* Hf$_{2}$ZrC$_{3}$ (space group P$\bar{3}$m1, #164), (10$\bar{1}$0) facet, 8.5 Å thick film: GGA-PBEsol work function φ 3.91 eV
* carbon, P$_{C}$ in a sheet, 1 out of 54: GGA-PBE (remark: doubtful) work function φ 4.27 eV
* hcp Au (space group P63/mmc), (0001) surface, 7.3 Å film: GGA-PBE (remark: doubtful: the k-mesh, or the interpolation on it, may be too coarse) work function φ 5.30 eV; vs measured: Au (Fm-3m): work function = 4.9 eV (value at 0 K)
* sodium iron arsenide (space group P4/nmm, #129), (1 0 0) facet, 9.7 Å thick film: DFT-LDA (remark: doubtful) work function φ 3.45 eV; vs measured: NaFeAs (P4/nmm): work function = 2.45 eV (on the (001) face, by laser photoemission, on a cleaved crystal)